Calculated properties

At the Boltzmann equation in PET-OMat, on a structure that the potential relaxed and DFT didn't level, B6Fe4O13 in I-43m (temperature: 300) shows a share of the lattice thermal conductivity that is tunnelling between modes at 300 K by the Boltzmann equation in a learned potential of 2.78 %, a share of the heat-carrying phonons' scattering that is by four-phonon collisions at 300 K by the Boltzmann equation in a learned potential of 6.7 %, a free path beyond which half of the heat is carried at 300 K by the Boltzmann equation in a learned potential of 91.8 nm, a lattice thermal conductivity along a at 300 K by the Boltzmann equation in a learned potential of 16.50 W/(m K), a lattice thermal conductivity along b at 300 K by the Boltzmann equation in a learned potential of 16.50 W/(m K) and a lattice thermal conductivity along c at 300 K by the Boltzmann equation in a learned potential of 16.50 W/(m K).

At the Boltzmann equation in PET-MAD, on a structure that the potential relaxed and DFT didn't level, CuPd3O4 in Cmmm (temperature: 300) shows a share of the lattice thermal conductivity that is tunnelling between modes at 300 K by the Boltzmann equation in a learned potential of 0.00 %, a share of the heat-carrying phonons' scattering that is by four-phonon collisions at 300 K by the Boltzmann equation in a learned potential of 8.0 %, a free path beyond which half of the heat is carried at 300 K by the Boltzmann equation in a learned potential of 110.2 nm, a lattice thermal conductivity along a at 300 K by the Boltzmann equation in a learned potential of 36.18 W/(m K), a lattice thermal conductivity along b at 300 K by the Boltzmann equation in a learned potential of 54.12 W/(m K) and a lattice thermal conductivity along c at 300 K by the Boltzmann equation in a learned potential of 45.16 W/(m K).

According to Boltzmann equation in PET-MAD, on a structure that the potential relaxed and DFT didn't, SnGeO4 in Cmmm (temperature: 300) has a share of the lattice thermal conductivity that is tunnelling between modes at 300 K by the Boltzmann equation in a learned potential of 0.72 %, a share of the heat-carrying phonons' scattering that is by four-phonon collisions at 300 K by the Boltzmann equation in a learned potential of 4.2 %, a free path beyond which half of the heat is carried at 300 K by the Boltzmann equation in a learned potential of 64.1 nm, a lattice thermal conductivity along a at 300 K by the Boltzmann equation in a learned potential of 35.37 W/(m K), a lattice thermal conductivity along b at 300 K by the Boltzmann equation in a learned potential of 23.27 W/(m K) and a lattice thermal conductivity along c at 300 K by the Boltzmann equation in a learned potential of 36.55 W/(m K).

At the Boltzmann equation in PET-MAD, on a structure that the potential relaxed and DFT didn't level, Zn3BeS4 in P-43m (temperature: 300) shows a share of the lattice thermal conductivity that is tunnelling between modes at 300 K by the Boltzmann equation in a learned potential of 1.35 %, a share of the heat-carrying phonons' scattering that is by four-phonon collisions at 300 K by the Boltzmann equation in a learned potential of 8.8 %, a free path beyond which half of the heat is carried at 300 K by the Boltzmann equation in a learned potential of 154.4 nm, a lattice thermal conductivity along a at 300 K by the Boltzmann equation in a learned potential of 19.86 W/(m K), a lattice thermal conductivity along b at 300 K by the Boltzmann equation in a learned potential of 19.86 W/(m K) and a lattice thermal conductivity along c at 300 K by the Boltzmann equation in a learned potential of 19.86 W/(m K).

According to Boltzmann equation in PET-MAD, on a structure that the potential relaxed and DFT didn't, Cu2HgO4Rb4 in C2/m (temperature: 300) has a share of the lattice thermal conductivity that is tunnelling between modes at 300 K by the Boltzmann equation in a learned potential of 40.00 %, a share of the heat-carrying phonons' scattering that is by four-phonon collisions at 300 K by the Boltzmann equation in a learned potential of 13.0 %, a free path beyond which half of the heat is carried at 300 K by the Boltzmann equation in a learned potential of 4.7 nm, a lattice thermal conductivity along a at 300 K by the Boltzmann equation in a learned potential of 0.46 W/(m K), a lattice thermal conductivity along b at 300 K by the Boltzmann equation in a learned potential of 0.66 W/(m K) and a lattice thermal conductivity along c at 300 K by the Boltzmann equation in a learned potential of 0.56 W/(m K).

At the Boltzmann equation in PET-MAD, on a structure that the potential relaxed and DFT didn't level, Be4S5Zn in I-4 (temperature: 300) shows a share of the lattice thermal conductivity that is tunnelling between modes at 300 K by the Boltzmann equation in a learned potential of 0.56 %, a share of the heat-carrying phonons' scattering that is by four-phonon collisions at 300 K by the Boltzmann equation in a learned potential of 4.9 %, a free path beyond which half of the heat is carried at 300 K by the Boltzmann equation in a learned potential of 249.6 nm, a lattice thermal conductivity along a at 300 K by the Boltzmann equation in a learned potential of 30.03 W/(m K), a lattice thermal conductivity along b at 300 K by the Boltzmann equation in a learned potential of 30.03 W/(m K) and a lattice thermal conductivity along c at 300 K by the Boltzmann equation in a learned potential of 28.24 W/(m K).

According to Boltzmann equation in PET-MAD, on a structure that the potential relaxed and DFT didn't, Ge2O6Ti in P-31m (temperature: 300) has a share of the lattice thermal conductivity that is tunnelling between modes at 300 K by the Boltzmann equation in a learned potential of 5.08 %, a share of the heat-carrying phonons' scattering that is by four-phonon collisions at 300 K by the Boltzmann equation in a learned potential of 3.5 %, a free path beyond which half of the heat is carried at 300 K by the Boltzmann equation in a learned potential of 21.6 nm, a lattice thermal conductivity along a at 300 K by the Boltzmann equation in a learned potential of 11.87 W/(m K), a lattice thermal conductivity along b at 300 K by the Boltzmann equation in a learned potential of 11.87 W/(m K) and a lattice thermal conductivity along c at 300 K by the Boltzmann equation in a learned potential of 11.39 W/(m K).

At the Boltzmann equation in PET-MAD, on a structure that the potential relaxed and DFT didn't level, CuO6Pt2Rh in C2/m (temperature: 300) shows a share of the lattice thermal conductivity that is tunnelling between modes at 300 K by the Boltzmann equation in a learned potential of 0.33 %, a share of the heat-carrying phonons' scattering that is by four-phonon collisions at 300 K by the Boltzmann equation in a learned potential of 3.9 %, a free path beyond which half of the heat is carried at 300 K by the Boltzmann equation in a learned potential of 99.4 nm, a lattice thermal conductivity along a at 300 K by the Boltzmann equation in a learned potential of 53.17 W/(m K), a lattice thermal conductivity along b at 300 K by the Boltzmann equation in a learned potential of 43.01 W/(m K) and a lattice thermal conductivity along c at 300 K by the Boltzmann equation in a learned potential of 18.39 W/(m K).

According to Boltzmann equation in PET-OMat, on a structure that the potential relaxed and DFT didn't, MgCo2As2O8 in C2/m (temperature: 300) has a share of the lattice thermal conductivity that is tunnelling between modes at 300 K by the Boltzmann equation in a learned potential of 5.00 %, a share of the heat-carrying phonons' scattering that is by four-phonon collisions at 300 K by the Boltzmann equation in a learned potential of 3.0 %, a free path beyond which half of the heat is carried at 300 K by the Boltzmann equation in a learned potential of 35.4 nm, a lattice thermal conductivity along a at 300 K by the Boltzmann equation in a learned potential of 7.48 W/(m K), a lattice thermal conductivity along b at 300 K by the Boltzmann equation in a learned potential of 7.47 W/(m K) and a lattice thermal conductivity along c at 300 K by the Boltzmann equation in a learned potential of 8.19 W/(m K).

At the Boltzmann equation in PET-MAD, on a structure that the potential relaxed and DFT didn't level, Al2CaMnO6 in C2/m (temperature: 300) shows a share of the lattice thermal conductivity that is tunnelling between modes at 300 K by the Boltzmann equation in a learned potential of 4.27 %, a share of the heat-carrying phonons' scattering that is by four-phonon collisions at 300 K by the Boltzmann equation in a learned potential of 4.3 %, a free path beyond which half of the heat is carried at 300 K by the Boltzmann equation in a learned potential of 23.5 nm, a lattice thermal conductivity along a at 300 K by the Boltzmann equation in a learned potential of 11.20 W/(m K), a lattice thermal conductivity along b at 300 K by the Boltzmann equation in a learned potential of 10.77 W/(m K) and a lattice thermal conductivity along c at 300 K by the Boltzmann equation in a learned potential of 6.33 W/(m K).

According to Boltzmann equation in PET-MAD, on a structure that the potential relaxed and DFT didn't, AsO4Y in I41/amd (temperature: 300) has a share of the lattice thermal conductivity that is tunnelling between modes at 300 K by the Boltzmann equation in a learned potential of 2.81 %, a share of the heat-carrying phonons' scattering that is by four-phonon collisions at 300 K by the Boltzmann equation in a learned potential of 6.1 %, a free path beyond which half of the heat is carried at 300 K by the Boltzmann equation in a learned potential of 36.3 nm, a lattice thermal conductivity along a at 300 K by the Boltzmann equation in a learned potential of 10.73 W/(m K), a lattice thermal conductivity along b at 300 K by the Boltzmann equation in a learned potential of 10.73 W/(m K) and a lattice thermal conductivity along c at 300 K by the Boltzmann equation in a learned potential of 19.99 W/(m K).

At the Boltzmann equation in PET-OMat, on a structure that the potential relaxed and DFT didn't level, MgMnO2 in R-3m (temperature: 300) shows a share of the lattice thermal conductivity that is tunnelling between modes at 300 K by the Boltzmann equation in a learned potential of 3.00 %, a share of the heat-carrying phonons' scattering that is by four-phonon collisions at 300 K by the Boltzmann equation in a learned potential of 9.0 %, a free path beyond which half of the heat is carried at 300 K by the Boltzmann equation in a learned potential of 17.6 nm, a lattice thermal conductivity along a at 300 K by the Boltzmann equation in a learned potential of 12.86 W/(m K), a lattice thermal conductivity along b at 300 K by the Boltzmann equation in a learned potential of 12.86 W/(m K) and a lattice thermal conductivity along c at 300 K by the Boltzmann equation in a learned potential of 10.93 W/(m K).

At the Boltzmann equation in PET-MAD, on a structure that the potential relaxed and DFT didn't level, BaI4Zn in P21/c (temperature: 300) shows a share of the lattice thermal conductivity that is tunnelling between modes at 300 K by the Boltzmann equation in a learned potential of 63.83 %, a share of the heat-carrying phonons' scattering that is by four-phonon collisions at 300 K by the Boltzmann equation in a learned potential of 12.6 %, a free path beyond which half of the heat is carried at 300 K by the Boltzmann equation in a learned potential of 5.5 nm, a lattice thermal conductivity along a at 300 K by the Boltzmann equation in a learned potential of 0.21 W/(m K), a lattice thermal conductivity along b at 300 K by the Boltzmann equation in a learned potential of 0.28 W/(m K) and a lattice thermal conductivity along c at 300 K by the Boltzmann equation in a learned potential of 0.19 W/(m K).

According to Boltzmann equation in PET-MAD, on a structure that the potential relaxed and DFT didn't, AsHMgSr in P4/nmm (temperature: 300) has a share of the lattice thermal conductivity that is tunnelling between modes at 300 K by the Boltzmann equation in a learned potential of 1.35 %, a share of the heat-carrying phonons' scattering that is by four-phonon collisions at 300 K by the Boltzmann equation in a learned potential of 9.2 %, a free path beyond which half of the heat is carried at 300 K by the Boltzmann equation in a learned potential of 16.9 nm, a lattice thermal conductivity along a at 300 K by the Boltzmann equation in a learned potential of 8.94 W/(m K), a lattice thermal conductivity along b at 300 K by the Boltzmann equation in a learned potential of 8.94 W/(m K) and a lattice thermal conductivity along c at 300 K by the Boltzmann equation in a learned potential of 2.42 W/(m K).

At the Boltzmann equation in PET-MAD, on a structure that the potential relaxed and DFT didn't level, Cs2Te4Zn3 in Ibam (temperature: 300) shows a share of the lattice thermal conductivity that is tunnelling between modes at 300 K by the Boltzmann equation in a learned potential of 18.42 %, a share of the heat-carrying phonons' scattering that is by four-phonon collisions at 300 K by the Boltzmann equation in a learned potential of 15.3 %, a free path beyond which half of the heat is carried at 300 K by the Boltzmann equation in a learned potential of 10.1 nm, a lattice thermal conductivity along a at 300 K by the Boltzmann equation in a learned potential of 0.82 W/(m K), a lattice thermal conductivity along b at 300 K by the Boltzmann equation in a learned potential of 0.77 W/(m K) and a lattice thermal conductivity along c at 300 K by the Boltzmann equation in a learned potential of 0.49 W/(m K).

At the Boltzmann equation in PET-MAD, on a structure that the potential relaxed and DFT didn't level, Ca3O6Sb2 in P21/c (temperature: 300) shows a share of the lattice thermal conductivity that is tunnelling between modes at 300 K by the Boltzmann equation in a learned potential of 28.83 %, a share of the heat-carrying phonons' scattering that is by four-phonon collisions at 300 K by the Boltzmann equation in a learned potential of 5.9 %, a free path beyond which half of the heat is carried at 300 K by the Boltzmann equation in a learned potential of 17.4 nm, a lattice thermal conductivity along a at 300 K by the Boltzmann equation in a learned potential of 1.47 W/(m K), a lattice thermal conductivity along b at 300 K by the Boltzmann equation in a learned potential of 1.33 W/(m K) and a lattice thermal conductivity along c at 300 K by the Boltzmann equation in a learned potential of 1.78 W/(m K).

In experiments on Y2O3 (Ia-3), the thermal conductivity is 13 W/(m K) (ceramic, 298 K, laser flash) and the thermal conductivity is 13.5 W/(m K) (approximate value). At the Boltzmann equation in PET-MAD, on a structure that the potential relaxed and DFT didn't level, Y2O3 in P-3m1 (temperature: 300, grain: 20) shows a share of the lattice thermal conductivity that is tunnelling between modes at 300 K by the Boltzmann equation in a learned potential of 8.91 %, a share of the heat-carrying phonons' scattering that is by four-phonon collisions at 300 K by the Boltzmann equation in a learned potential of 10.3 %, a free path beyond which half of the heat is carried at 300 K by the Boltzmann equation in a learned potential of 8.7 nm, a lattice thermal conductivity along a at 300 K by the Boltzmann equation in a learned potential of 5.41 W/(m K), a lattice thermal conductivity along b at 300 K by the Boltzmann equation in a learned potential of 5.41 W/(m K) and a lattice thermal conductivity along c at 300 K by the Boltzmann equation in a learned potential of 5.28 W/(m K).

At the Boltzmann equation in PET-MAD, on a structure that the potential relaxed and DFT didn't level, As2BaCo2SiTiW in P3m1 (temperature: 300) shows a share of the lattice thermal conductivity that is tunnelling between modes at 300 K by the Boltzmann equation in a learned potential of 0.93 %, a share of the heat-carrying phonons' scattering that is by four-phonon collisions at 300 K by the Boltzmann equation in a learned potential of 3.2 %, a free path beyond which half of the heat is carried at 300 K by the Boltzmann equation in a learned potential of 31.6 nm, a lattice thermal conductivity along a at 300 K by the Boltzmann equation in a learned potential of 8.41 W/(m K), a lattice thermal conductivity along b at 300 K by the Boltzmann equation in a learned potential of 8.41 W/(m K) and a lattice thermal conductivity along c at 300 K by the Boltzmann equation in a learned potential of 3.42 W/(m K).

At the Boltzmann equation in PET-MAD, on a structure that the potential relaxed and DFT didn't level, O6Pt2Ti in P321 (temperature: 300) shows a share of the lattice thermal conductivity that is tunnelling between modes at 300 K by the Boltzmann equation in a learned potential of 1.20 %, a share of the heat-carrying phonons' scattering that is by four-phonon collisions at 300 K by the Boltzmann equation in a learned potential of 2.7 %, a free path beyond which half of the heat is carried at 300 K by the Boltzmann equation in a learned potential of 161.8 nm, a lattice thermal conductivity along a at 300 K by the Boltzmann equation in a learned potential of 25.93 W/(m K), a lattice thermal conductivity along b at 300 K by the Boltzmann equation in a learned potential of 25.93 W/(m K) and a lattice thermal conductivity along c at 300 K by the Boltzmann equation in a learned potential of 34.78 W/(m K).

According to Boltzmann equation in PET-MAD, on a structure that the potential relaxed and DFT didn't, Ag2Lu5Ni4Pt4Sb8Sn2Y5 in I-4 (temperature: 300) has a share of the lattice thermal conductivity that is tunnelling between modes at 300 K by the Boltzmann equation in a learned potential of 16.00 %, a share of the heat-carrying phonons' scattering that is by four-phonon collisions at 300 K by the Boltzmann equation in a learned potential of 3.0 %, a free path beyond which half of the heat is carried at 300 K by the Boltzmann equation in a learned potential of 71.9 nm, a lattice thermal conductivity along a at 300 K by the Boltzmann equation in a learned potential of 1.74 W/(m K), a lattice thermal conductivity along b at 300 K by the Boltzmann equation in a learned potential of 1.74 W/(m K) and a lattice thermal conductivity along c at 300 K by the Boltzmann equation in a learned potential of 1.96 W/(m K).

Experimentally, GeP2Zn (I-42d) has a thermal conductivity of 35 W/(m K) (single crystal, in the basal plane) and a thermal conductivity of 36 W/(m K) (along c, 300 K). At the Boltzmann equation in PET-MAD, on a structure that the potential relaxed and DFT didn't level, chalcopyrite-type GeP2Zn (temperature: 300) shows a share of the lattice thermal conductivity that is tunnelling between modes at 300 K by the Boltzmann equation in a learned potential of 0.67 %, a share of the heat-carrying phonons' scattering that is by four-phonon collisions at 300 K by the Boltzmann equation in a learned potential of 9.7 %, a free path beyond which half of the heat is carried at 300 K by the Boltzmann equation in a learned potential of 419.7 nm, a lattice thermal conductivity along a at 300 K by the Boltzmann equation in a learned potential of 40.01 W/(m K), a lattice thermal conductivity along b at 300 K by the Boltzmann equation in a learned potential of 40.01 W/(m K) and a lattice thermal conductivity along c at 300 K by the Boltzmann equation in a learned potential of 39.06 W/(m K).

At the Boltzmann equation in PET-MAD, on a structure that the potential relaxed and DFT didn't level, Bi4CuIr7Se11Sn in R3 (temperature: 300) shows a share of the lattice thermal conductivity that is tunnelling between modes at 300 K by the Boltzmann equation in a learned potential of 22.35 %, a share of the heat-carrying phonons' scattering that is by four-phonon collisions at 300 K by the Boltzmann equation in a learned potential of 20.7 %, a free path beyond which half of the heat is carried at 300 K by the Boltzmann equation in a learned potential of 14.1 nm, a lattice thermal conductivity along a at 300 K by the Boltzmann equation in a learned potential of 0.74 W/(m K), a lattice thermal conductivity along b at 300 K by the Boltzmann equation in a learned potential of 0.74 W/(m K) and a lattice thermal conductivity along c at 300 K by the Boltzmann equation in a learned potential of 1.03 W/(m K).

According to Boltzmann equation in PET-OMat, on a structure that the potential relaxed and DFT didn't, Ag2NiO5Te in P-1 (temperature: 300) has a share of the lattice thermal conductivity that is tunnelling between modes at 300 K by the Boltzmann equation in a learned potential of 3.12 %, a share of the heat-carrying phonons' scattering that is by four-phonon collisions at 300 K by the Boltzmann equation in a learned potential of 13.7 %, a free path beyond which half of the heat is carried at 300 K by the Boltzmann equation in a learned potential of 54.1 nm, a lattice thermal conductivity along a at 300 K by the Boltzmann equation in a learned potential of 6.19 W/(m K), a lattice thermal conductivity along b at 300 K by the Boltzmann equation in a learned potential of 6.17 W/(m K) and a lattice thermal conductivity along c at 300 K by the Boltzmann equation in a learned potential of 10.47 W/(m K).

At the Boltzmann equation in PET-MAD, on a structure that the potential relaxed and DFT didn't level, LiSe2Ta in P63/mmc (temperature: 300) shows a share of the lattice thermal conductivity that is tunnelling between modes at 300 K by the Boltzmann equation in a learned potential of 5.14 %, a share of the heat-carrying phonons' scattering that is by four-phonon collisions at 300 K by the Boltzmann equation in a learned potential of 12.7 %, a free path beyond which half of the heat is carried at 300 K by the Boltzmann equation in a learned potential of 15.7 nm, a lattice thermal conductivity along a at 300 K by the Boltzmann equation in a learned potential of 4.67 W/(m K), a lattice thermal conductivity along b at 300 K by the Boltzmann equation in a learned potential of 4.67 W/(m K) and a lattice thermal conductivity along c at 300 K by the Boltzmann equation in a learned potential of 1.36 W/(m K).

According to Boltzmann equation in PET-MAD, on a structure that the potential relaxed and DFT didn't, Ga2N4SnZn in I-42m (temperature: 300, grain: 20) has a share of the lattice thermal conductivity that is tunnelling between modes at 300 K by the Boltzmann equation in a learned potential of 0.14 %, a share of the heat-carrying phonons' scattering that is by four-phonon collisions at 300 K by the Boltzmann equation in a learned potential of 4.4 %, a free path beyond which half of the heat is carried at 300 K by the Boltzmann equation in a learned potential of 246.2 nm, a lattice thermal conductivity along a at 300 K by the Boltzmann equation in a learned potential of 73.60 W/(m K), a lattice thermal conductivity along b at 300 K by the Boltzmann equation in a learned potential of 73.60 W/(m K) and a lattice thermal conductivity along c at 300 K by the Boltzmann equation in a learned potential of 68.02 W/(m K).

According to Boltzmann equation in PET-MAD, on a structure that the potential relaxed and DFT didn't, PdPtS2 in P42/m (temperature: 300) has a share of the lattice thermal conductivity that is tunnelling between modes at 300 K by the Boltzmann equation in a learned potential of 0.38 %, a share of the heat-carrying phonons' scattering that is by four-phonon collisions at 300 K by the Boltzmann equation in a learned potential of 8.4 %, a free path beyond which half of the heat is carried at 300 K by the Boltzmann equation in a learned potential of 140.0 nm, a lattice thermal conductivity along a at 300 K by the Boltzmann equation in a learned potential of 24.38 W/(m K), a lattice thermal conductivity along b at 300 K by the Boltzmann equation in a learned potential of 24.38 W/(m K) and a lattice thermal conductivity along c at 300 K by the Boltzmann equation in a learned potential of 19.18 W/(m K).

At the Boltzmann equation in PET-OMat, on a structure that the potential relaxed and DFT didn't level, FOV in Pnma (temperature: 300) shows a share of the lattice thermal conductivity that is tunnelling between modes at 300 K by the Boltzmann equation in a learned potential of 2.95 %, a share of the heat-carrying phonons' scattering that is by four-phonon collisions at 300 K by the Boltzmann equation in a learned potential of 5.7 %, a free path beyond which half of the heat is carried at 300 K by the Boltzmann equation in a learned potential of 23.2 nm, a lattice thermal conductivity along a at 300 K by the Boltzmann equation in a learned potential of 8.55 W/(m K), a lattice thermal conductivity along b at 300 K by the Boltzmann equation in a learned potential of 6.36 W/(m K) and a lattice thermal conductivity along c at 300 K by the Boltzmann equation in a learned potential of 23.00 W/(m K).

Measurements on HfO2 (monoclinic, P21/c) find a thermal conductivity of 1.14 W/(m K). Measurements on HfO2 (phase not stated) find a thermal conductivity of 1.7 W/(m K) (typical insulator ceramic). At the Boltzmann equation in PET-OMat, on a structure that the potential relaxed and DFT didn't level, HfO2 in I41/amd (temperature: 300) shows a share of the lattice thermal conductivity that is tunnelling between modes at 300 K by the Boltzmann equation in a learned potential of 1.80 %, a share of the heat-carrying phonons' scattering that is by four-phonon collisions at 300 K by the Boltzmann equation in a learned potential of 7.6 %, a free path beyond which half of the heat is carried at 300 K by the Boltzmann equation in a learned potential of 38.5 nm, a lattice thermal conductivity along a at 300 K by the Boltzmann equation in a learned potential of 20.44 W/(m K), a lattice thermal conductivity along b at 300 K by the Boltzmann equation in a learned potential of 20.44 W/(m K) and a lattice thermal conductivity along c at 300 K by the Boltzmann equation in a learned potential of 9.97 W/(m K).

At the Boltzmann equation in PET-MAD, on a structure that the potential relaxed and DFT didn't level, AlCa3LiN2O2 in R3m (temperature: 300, grain: 20) shows a share of the lattice thermal conductivity that is tunnelling between modes at 300 K by the Boltzmann equation in a learned potential of 2.85 %, a share of the heat-carrying phonons' scattering that is by four-phonon collisions at 300 K by the Boltzmann equation in a learned potential of 5.8 %, a free path beyond which half of the heat is carried at 300 K by the Boltzmann equation in a learned potential of 21.9 nm, a lattice thermal conductivity along a at 300 K by the Boltzmann equation in a learned potential of 13.01 W/(m K), a lattice thermal conductivity along b at 300 K by the Boltzmann equation in a learned potential of 13.01 W/(m K) and a lattice thermal conductivity along c at 300 K by the Boltzmann equation in a learned potential of 9.62 W/(m K).

Experiment gives GaLiO2 (Pna21) a thermal conductivity of 17 W/(m K) (single crystal, 295 K, 3-omega). At the Boltzmann equation in PET-MAD, on a structure that the potential relaxed and DFT didn't level, GaLiO2 in I-42d (temperature: 300) shows a share of the lattice thermal conductivity that is tunnelling between modes at 300 K by the Boltzmann equation in a learned potential of 1.07 %, a share of the heat-carrying phonons' scattering that is by four-phonon collisions at 300 K by the Boltzmann equation in a learned potential of 4.5 %, a free path beyond which half of the heat is carried at 300 K by the Boltzmann equation in a learned potential of 68.8 nm, a lattice thermal conductivity along a at 300 K by the Boltzmann equation in a learned potential of 18.52 W/(m K), a lattice thermal conductivity along b at 300 K by the Boltzmann equation in a learned potential of 18.52 W/(m K) and a lattice thermal conductivity along c at 300 K by the Boltzmann equation in a learned potential of 26.28 W/(m K).

At the Boltzmann equation in PET-MAD, on a structure that the potential relaxed and DFT didn't level, CdRbSb in Pbca (temperature: 300) shows a share of the lattice thermal conductivity that is tunnelling between modes at 300 K by the Boltzmann equation in a learned potential of 18.00 %, a share of the heat-carrying phonons' scattering that is by four-phonon collisions at 300 K by the Boltzmann equation in a learned potential of 12.0 %, a free path beyond which half of the heat is carried at 300 K by the Boltzmann equation in a learned potential of 14.0 nm, a lattice thermal conductivity along a at 300 K by the Boltzmann equation in a learned potential of 0.35 W/(m K), a lattice thermal conductivity along b at 300 K by the Boltzmann equation in a learned potential of 0.63 W/(m K) and a lattice thermal conductivity along c at 300 K by the Boltzmann equation in a learned potential of 0.83 W/(m K).

At the Boltzmann equation in PET-OMat, on a structure that the potential relaxed and DFT didn't level, BeF4V in Cmcm (temperature: 300) shows a share of the lattice thermal conductivity that is tunnelling between modes at 300 K by the Boltzmann equation in a learned potential of 3.00 %, a share of the heat-carrying phonons' scattering that is by four-phonon collisions at 300 K by the Boltzmann equation in a learned potential of 8.0 %, a free path beyond which half of the heat is carried at 300 K by the Boltzmann equation in a learned potential of 28.6 nm, a lattice thermal conductivity along a at 300 K by the Boltzmann equation in a learned potential of 9.87 W/(m K), a lattice thermal conductivity along b at 300 K by the Boltzmann equation in a learned potential of 7.03 W/(m K) and a lattice thermal conductivity along c at 300 K by the Boltzmann equation in a learned potential of 8.37 W/(m K).